- Hf2S (P63/mmc): r2SCAN length of lattice vector a 3.381 Å, unit-cell edge length c 11.74 Å; vs experiment: a = 3.377, c = 11.851 Å (powder, X-ray diffraction)
- InSn2Br5 (Fmmm): r2SCAN length of lattice vector a 11.87 Å, b-axis lattice constant 11.88 Å, unit-cell edge length c 14.55 Å